Calculated properties

According to r2SCAN meta-GGA, a neutral magnesium-on-silicon antisite defect in BaMg4GeSi2 [P4/mmm, #123] (calculated in a cell of 32 atoms) has a mean outward shift of the defect site's first shell of neighbours of 0.167 Å and a largest shift of a host atom of 0.167 Å. According to PET-OMat-S (machine-learned potential), a neutral sulfur-site vacancy (site 2 of 2) in BaCu2GeS4 [P3_121, #152] (vs. pure elements, 24 atoms/cell) has a formation energy of 1.75 eV. At the r²SCAN+rVV10 level, lead at the silicon position in SiO2 [P6_322, #182] (substitution level 1/12) (remark: doubtful: the cell isn't fully relaxed) shows a substitution energy of 7.93 eV. According to DFT (PBEsol), the (100) surface of ScBiO3 [Pnma] (5.8 Å film) has a surface energy of 0.85 J/m2. At the PET-OMat-S (machine-learned potential) level, Y5Pd4Ga [P4/mmm] (remark: without LO-TO splitting) shows a highest zone-center phonon frequency of 175 cm-1. According to r2SCAN meta-GGA, the V-phase Sc2AlSi2(1 0 0) surface (9.8 Å thick film) has a work function of 3.51 eV. In experiments on YbIn (Pm-3m), the volume is 27.60 Å³/atom (diffraction). According to PET-OMat-S (machine-learned potential), CsCl-type YbIn has a volume of 25.6 Å³/atom. At the rev-vdW-DF2 level, an atomically thin sheet of 1T'-MoTe2 (1-layer) shows a cleavage energy of 0.35 J/m2. According to HISS, the NbAu2(11-20) surface [P6/mmm, #191] (9.2 Å thick film) has a work function of 5.08 eV. At the HSE06 hybrid DFT level, LaPdSn2 [Cmcm, #63] shows a density of states within about 0.2 eV of the Fermi level of 0.367 states/eV per atom. At the AM05 level, a neutral Ni vacancy (next to 3 In, 5 Ni and 3 Sn) in Ni6In2SnSb [P-6m2] (30-atom cell, from the pure elements) (remark: doubtful: it includes the strain energy of another functional's geometry) shows a formation energy of 0.93 eV. At the r2SCAN meta-GGA level, ScAlGa2Nb4O16 [P1] shows a density of 5.400 g/cm³, a mean distance to the nearest neighbour of 1.917 Å, a lattice constant a of 4.647 Å, a lattice constant b of 5.585 Å, a lattice constant c of 9.942 Å and a mean distance from Sc to its 6 nearest neighbours of 2.096 Å. At the r²SCAN-L level, a neutral Si vacancy in BaMgSi [Pnma] (24-atom cell, from the pure elements) (remark: doubtful: it includes the strain energy of another functional's geometry) shows a formation energy of 2.08 eV. At the HSE06 hybrid DFT level, a neutral platinum-site vacancy (next to 2 Al and 10 Pt) in Pt5Al [P-62m, #189] (calculated in a cell of 36 atoms) shows a density of states within about 0.4 eV of the Fermi level of 0.680 states/eV per atom. According to revPBE0, SrCaS4 [P4/nbm, #125] has a calculated band gap of 3.05 eV. According to r2SCAN meta-GGA, a neutral tin-site vacancy in Pd6Sn2Te [P-62m, #189] (vs. pure elements, 27 atoms/cell) (remark: doubtful) has a formation energy of 1.93 eV.